Computed values

With SevenNet-l3i5 (machine-learned potential), we obtain for AgIn3P2Te2 (space group P-4m2) a V/N of 30.5 Å3/atom.

With HSEsol, we obtain for MoNi$_3$ (space group R-3m) a V/N of 11.9 Å3/atom. Measurements on MoNi3 (Pmmn) find a volume of 11.90 Å³/atom (diffraction).

Calculations on CN$_2$V$_3$W (space group Imm2) with PBEsol yield a V/N of 9.8 Å3/atom.

Calculations on Co$_4$FeMnPt$_6$ (space group Pmm2) with SevenNet-l3i5 (machine-learned potential) yield a V/N of 13.6 Å3/atom.

With MACE-MPA-0 (machine-learned potential), we obtain for CoPtCu3Al3 (space group P4mm) a V/N of 12.8 Å3/atom.

Calculations on CrCu$_2$NZn (space group P4/mmm) (-4.5% biaxial strain in the (001) plane) with MACE-MPA-0 (machine-learned potential) yield a V/N of 11.1 Å3/atom.

With r2SCAN, we obtain for Al$_2$LaO$_6$Y (space group Imm2) (at 3 GPa) a V/N of 10.4 Å3/atom.

Calculations on Np (space group P4/nmm) (+1.2% biaxial strain in the (001) plane) with PBEsol yield a V/N of 17.9 Å3/atom. As measured, unstrained Np (Pnma) has a volume of 19.22 Å³/atom (diffraction).

Calculations on Cu$_3$MgS$_2$SeTe (space group Pm) with PET-OMat-S (machine-learned potential) yield a V/N of 21.5 Å3/atom.

With GAM, we obtain for Sn$_2$Y (space group I4$_1$/amd) (remark: doubtful: it relaxed to a cell whose proportions differ from the given one's by over 8%) a V/N of 29.7 Å3/atom.

With PBEsol, we obtain for Ca4P2BrI (space group R-3m) a V/N of 27.4 Å3/atom.

Calculations on Co$_3$Cr$_2$Ir$_3$ (space group Fmmm) (+2.25% uniaxial strain along [100]) with PBEsol (remark: doubtful) yield a V/N of 12.1 Å3/atom.

With HSE06, we obtain for Ti4CrN4 (space group I4/m) (remark: doubtful) a V/N of 10.3 Å3/atom.

Calculations on Br$_4$C$_6$O$_6$Ru$_2$ (space group C2/m) with HSE06+D3 yield a V/N of 20.3 Å3/atom.

With HSE06, we obtain for chalcopyrite MgP$_2$Si (+1% uniaxial strain along [100]) a V/N of 20.8 Å3/atom. In experiments on unstrained MgP2Si (I-42d), the volume is 20.65 Å³/atom (diffraction).

With r2SCAN, we obtain for La2Hf2O5Se2 (space group I4/mmm) (-1.5% biaxial strain in the (001) plane) a V/N of 18.2 Å3/atom.

Calculations on Sn2SeTe (space group P21/m) with rev-vdW-DF2 yield a V/N of 30.0 Å3/atom.

With PBEsol, we obtain for Al$_5$CoTi$_3$W (space group P4mm) a V/N of 14.7 Å3/atom.

With r2SCAN+D3(BJ), we obtain for C2H12F6N6Ti (space group C2/m) (+1.2% biaxial strain in the (001) plane) a V/N of 9.5 Å3/atom.

Calculations on CaIn2SiO6 (space group Cc) (at 8 GPa) with r2SCAN yield a V/N of 12.2 Å3/atom.

With PET-OMat-S (machine-learned potential), we obtain for AlNb$_2$Ru$_5$ (space group Pmmm) a V/N of 15.0 Å3/atom.

With r2SCAN, we obtain for AlGaIn3N5 (space group R3m) (-0.75% uniaxial deformation along [11-20]) a V/N of 13.6 Å3/atom.

With MACE-MPA-0 (machine-learned potential), we obtain for Ti2Nb4Mo8AlAg (space group C2/m, #12) (+1.6% uniaxial deformation along [100]) a V/N of 16.6 Å3/atom.

Calculations on Cd$_2$Pb$_2$Se$_3$Te (space group P3m1) with PBEsol yield a V/N of 34.3 Å3/atom.

Calculations on ordered Zr$_{0.75}$Ti$_{0.25}$As (space group P3m1) (at 5 GPa) with HSE06 yield a V/N of 18.7 Å3/atom.

Calculations on Ag$_6$Pd (space group R-3) with EAM (force field) yield a V/N of 16.7 Å3/atom.

With PBEsol+D3(BJ), we obtain for CClF$_3$ (space group Cmc2$_1$) (at 4 GPa) a V/N of 12.3 Å3/atom.

Calculations on NiAs-type CrTe (space group P63/mmc) with LDA yield a V/N of 19.2 Å3/atom. Measurements on it find a volume of 21.31 Å³/atom (diffraction).

With r2SCAN+D3(BJ), we obtain for n-butane (C$_4$H$_{10}$) (at 2 GPa) a V/N of 6.5 Å3/atom.

With SevenNet-l3i5 (machine-learned potential), we obtain for AsClCu$_2$ (space group P3m1) (at 3 GPa) a V/N of 17.2 Å3/atom.

With EAM (force field), we obtain for Mo$_5$Ta$_2$ (space group R-3m) (-1% biaxial strain in the (10-10) plane) a V/N of 16.0 Å3/atom.

Calculations on Br$_4$Cl$_2$InLu (space group C2) with HSE06+D3 yield a V/N of 32.7 Å3/atom.